According to DFT-PBE, Pb₂TiVSe₆ [Pmm2] has a theoretical energy gap of 0.00 eV.

According to SevenNet-l3i5+D3(BJ) (machine-learned potential), SnC₃O₈ [C2] has a lowest zone-center optical phonon frequency (negative if imaginary) of 111.6 cm^-1.

Measurements on unstrained LaGa2 (P6/mmm) find a volume of 23.71 Å³/atom (diffraction). According to DFT-PBEsol, LaGa2 [P6/mmm] (-0.5% biaxial strain in the (0001) plane) has a mean atomic volume of 23.1 Å³ per atom.

At the DFT-PBE level, CuGaPCl [R3m] (under uniaxial strain of +4.5% in the [0001] direction) (remark: without LO-TO splitting) shows a highest optical phonon frequency at Γ of 382 cm^-1.